DFT results

r²SCAN run on Li2Ti6H7 [Fm-3m] finished: volume = 9.2 Å³/atom
GGA-PBEsol run on Ag2Re4O13 [P2/m, #10] finished: volume = 13.3 Å³/atom
r2SCAN+D4 run on (PH3Cl)(ICl2) [P1] finished: volume = 21.0 Å³/atom
PBE0 run on lithium carbonate [P61, #169] finished: volume = 9.4 Å³/atom [lab value: Li2CO3 (C2/c): volume = 9.74 Å³/atom (diffraction)]
r²SCAN run on PbSn(BO3)2 [R-3] finished: volume = 12.1 Å³/atom
GGA-PBE run on PbSnS3 [Pnma, #62] finished: volume = 25.2 Å³/atom
r2SCAN+rVV10 run on Sr3Pd4Pt2Zn6 [I4/mmm, #139] finished: volume = 19.1 Å³/atom
HSEsol run on Cs2Zn3TeS3 [Pna21, #33] finished: volume = 27.4 Å³/atom
r2SCAN+D4 run on LiAuBr2 [R-3m, #166] finished: volume = 25.6 Å³/atom
HSE run on cubic perovskite KMgBr3 finished: volume = 30.1 Å³/atom
GGA-PBE run on Y3AlO6 [Cmc21, #36] finished: volume = 13.3 Å³/atom
r2SCAN+U run on ZnCo(SeO3)2 [P21/c, #14] finished: volume = 11.4 Å³/atom
r²SCAN run on Sr2CoReO6 [P21/c, #14] finished: volume = 12.2 Å³/atom [lab value: Sr2CoReO6 (I4/m): volume = 12.30 Å³/atom (diffraction)]
r²SCAN run on CsMnS2 [P-1, #2] finished: volume = 31.0 Å³/atom
r2SCAN+U+rVV10 run on MnNbCl6 [C2/c] finished: volume = 24.8 Å³/atom
r²SCAN run on SrPa2O6 [C2/c, #15] finished: volume = 13.6 Å³/atom
r²SCAN run on Ti3Cd [Pm-3m, #221] finished: volume = 18.3 Å³/atom
GGA-PBE run on SrIr2As2 [I4/mmm, #139] finished: volume = 20.5 Å³/atom
GGA-PBE run on perovskite LuGaO3 [Pnma] finished: volume = 11.1 Å³/atom
r²SCAN run on Mg2HfZrN4 [Imma, #74] finished: volume = 11.4 Å³/atom
r²SCAN run on TcO(SO4) [C2/c, #15] finished: volume = 12.1 Å³/atom
r2SCAN+U run on AgMnF3 [Pmn21] finished: volume = 14.1 Å³/atom
r²SCAN run on gadolinium borate [Pm-3m, #221] finished: volume = 8.5 Å³/atom [lab value: GdBO3 (P63/mmc): volume = 12.60 Å³/atom (diffraction)]
r²SCAN run on BaSmIr [P-421m, #113] finished: volume = 31.0 Å³/atom